Formula & Space group & expt. & Theory & Result \\
\hline
Ag$_{4}$GeO$_{4}$ & #86 & - & HSE06 & calculated lowest direct bandgap 1.97 eV \\
X2-Lu$_{2}$SiO$_{5}$ & - & optical gap = 6.6 eV (8 K) & HSE06 & calculated lowest direct bandgap 6.25 eV \\
Ge2S3 & C2 & - & HSE06 & calculated lowest direct bandgap 2.81 eV \\
Bi$_{2}$Mn$_{2}$Ba & #164 & - & HSE06 & calculated lowest direct bandgap 0.98 eV \\
Rh2UO6 & P42/mnm & - & HSE06 & calculated lowest direct bandgap 2.25 eV; ρ$_{calc}$ 8.56 g cm⁻³; E$_{hull}$ (compound itself excluded from the hull) -27 meV/atom \\
Cu2ZnSiSe3S & Cm & - & HSE06 & calculated lowest direct bandgap 1.78 eV; ρ$_{calc}$ 4.92 g cm⁻³; E$_{hull}$ (compound itself excluded from the hull) 10 meV/atom \\
LuCuO2 & P63/mmc & - & HSE06 & calculated lowest direct bandgap 4.13 eV \\
CaMnF6 & R-3 & - & HSE06 & calculated lowest direct bandgap 5.58 eV \\
ThOTe & #129 & optical gap = 1.45 eV (at an unstated temperature, by optical absorption, on a single crystal), density = 9.72 g/cm³ (PbFCl type, X-ray density, X-ray diffraction) & HSE06+D3 & calculated lowest direct bandgap 0.54 eV; ρ$_{calc}$ 10.09 g cm⁻³; E$_{hull}$ (compound itself excluded from the hull) -113 meV/atom \\
Sc$_{4}$Ba$_{3}$O$_{9}$ & #166 & - & r2SCAN0 & calculated lowest direct bandgap 6.35 eV; ρ$_{calc}$ 5.37 g cm⁻³; E$_{hull}$ (compound itself excluded from the hull) -17 meV/atom \\
TiLi$_{4}$O$_{4}$ & #63 & - & HSE06 & calculated lowest direct bandgap 6.62 eV; ρ$_{calc}$ 2.61 g cm⁻³; E$_{hull}$ (compound itself excluded from the hull) -13 meV/atom \\
CdIn2GeN4 & I-42m & - & HSE06 & calculated lowest direct bandgap 1.18 eV \\